Computed values

compound & space group & system & method & remark & cell volume per atom [Å3/atom] & lab value \\
\hline
Zn$_{3}$Mg$_{2}$S$_{3}$Te$_{2}$ & R3m, no. 160 & - & r²SCAN+rVV10 & - & 24 & - \\
Ni$_{2}$Ge & P4/nmm, no. 129 & (001)-plane biaxial strain: -1% & DFT (PBEsol) & - & 12 & - \\
Cu2HgGeSeTe3 & Cm & - & CHGNet 0.3.0 (machine-learned potential) & - & 28 & - \\
Ag$_{3}$Pt$_{6}$Ir & P3m1, no. 156 & - & DFT (PBEsol) & - & 15 & - \\
Al$_{5}$NiPt$_{2}$Co$_{2}$ & Amm2, no. 38 & uniaxial [010] strain of +1.2% & DFT (PBEsol) & - & 13 & - \\
L12 Cu$_{3}$Pd & Pm$\bar{3}$m, no. 221 & uniaxial [001] strain of -1% & DFT (PBEsol) & - & 12 & unstrained Cu3Pd (Pm-3m): volume = 12.56 Å³/atom (diffraction) \\
CoPt2Pd3 & R32 & - & SevenNet-0 (machine-learned potential) & - & 15 & - \\
Ga$_{3}$Np & P4/mmm, no. 123 & uniaxial [110] strain of +2.25% & PET-OMat-S (machine-learned potential) & not the ground state & 20 & - \\
BiCr$_{2}$Te$_{6}$ & P$\bar{3}$1m, no. 162 & ISPIN = 1 & DFT-LDA & - & 26 & - \\
Ga$_{2}$Zn$_{2}$Sr & P4/nmm, no. 129 & - & DFT (r2SCAN) & - & 20 & - \\
hexagonal WC & - & uniaxial [1$\bar{1}$00] strain of -2.4% & PET-MAD-S 1.6 (machine-learned potential) & - & 10 & unstrained WC (P-6m2): volume = 10.38 Å³/atom (diffraction) \\
Cs2SnClBr5 & I4mm & - & DFT (r2SCAN) & - & 36 & - \\